DFT results

- CdTe (space group Pnnm): HSE06+D3 volume 32.3 Å³/atom [measured: CdTe (F-43m): volume 34.01 Å³/atom (diffraction)]
- Ba₂Ga₂Se₅ (space group C2/c, #15): r2SCAN density 4.99 g/cm³, cohesive energy 4.01 eV/atom
- M-type hexaferrite SrFe₁₂O₁₉: r²SCAN+U shear modulus 75 GPa, Young's modulus 198 GPa [measured: Young's modulus 180 GPa (ceramic, 296 K)]
- Cu₃VO₃ (space group P6₃/mmc, #194): r²SCAN+U volume 12.1 Å³/atom